Sc2O2S (No. 194); r²SCAN+rVV10; shear modulus 77 GPa; Young's modulus 198 GPa
TiPN3 (No. 15); r2SCAN meta-GGA; shear modulus 142 GPa; Young's modulus 354 GPa
Ag2CuSbS4 (I-42m); r2SCAN meta-GGA; shear modulus 18 GPa; Young's modulus 48 GPa
BaP3 (No. 12); r²SCAN+rVV10; shear modulus 27 GPa; Young's modulus 68 GPa
BaZn (No. 221); r2SCAN meta-GGA; shear modulus 16 GPa; Young's modulus 39 GPa
CaCu5-type LaNi5 (P6/mmm); r2SCAN meta-GGA; shear modulus 63 GPa; Young's modulus 165 GPa [lab value: shear modulus 59.2 GPa (ultrasound), Young's modulus 162.8 GPa (0 K, resonant ultrasound)]
GaV3O9 (C2/c); r2SCAN meta-GGA; shear modulus 30 GPa; Young's modulus 74 GPa
In2Ge2O7 (No. 227); r2SCAN meta-GGA; shear modulus 98 GPa; Young's modulus 257 GPa
Hf2CoCuGe2 (Pmc21); r2SCAN meta-GGA; shear modulus 85 GPa; Young's modulus 216 GPa
Fe2CoGa (No. 216); r2SCAN meta-GGA; shear modulus 58 GPa; Young's modulus 157 GPa
umangite (Cu3Se2); r2SCAN meta-GGA; shear modulus 25 GPa; Young's modulus 67 GPa
MnCo2Al4 (No. 139); r2SCAN meta-GGA; shear modulus 89 GPa; Young's modulus 217 GPa
MgB3O3(OH)5·5H2O (P-1); r²SCAN+rVV10; shear modulus 21 GPa; Young's modulus 54 GPa
NiPdF6 (No. 148); r²SCAN+U; shear modulus 35 GPa; Young's modulus 85 GPa
C2N2 (No. 61); r2SCAN meta-GGA; shear modulus 3 GPa; Young's modulus 7 GPa
L21 Co2NbGa; r2SCAN meta-GGA; shear modulus 100 GPa; Young's modulus 257 GPa